Simulation summary

ordered In₀.₂₅Ga₀.₇₅Se₀.₇₅S₀.₂₅ [P3m1, #156]
functional: PET-MAD-S 1.6+D3(BJ) (machine-learned potential)
volume: 24.7 Å³/atom

ordered Cd₀.₇₅Zn₀.₂₅Se [Pm, #6], under 8 GPa
functional: LDA
volume: 23.5 Å³/atom

Ni₂CoFe₂Mn [P2/m, #10], uniaxial [010] strain of +1.6%
functional: GGA-PBE
volume: 11.7 Å³/atom

AgMn2BiO4 [P4/nmm]
functional: PBE+U
volume: 17.1 Å³/atom

hcp platinum [P6₃/mmc, #194]
functional: r²SCAN
volume: 15.5 Å³/atom
measured: Pt (Fm-3m): volume = 15.08 Å³/atom (diffraction)

ordered AlP₀.₅As₀.₅ [R3m, #160], +0.5% isotropic strain within the (0001) plane
functional: r2SCAN+D3(BJ)
volume: 21.6 Å³/atom

NiTiSi₄ [F222, #22]
functional: SevenNet-l3i5 (machine-learned potential)
remark: doubtful: it relaxed to a cell whose proportions differ from the given one's by over 8%
volume: 13.2 Å³/atom

Hf₄N₃ [I4/mmm, #139], uniaxial [001] strain of +1.5%
functional: PET-OMat-S (machine-learned potential)
volume: 13.4 Å³/atom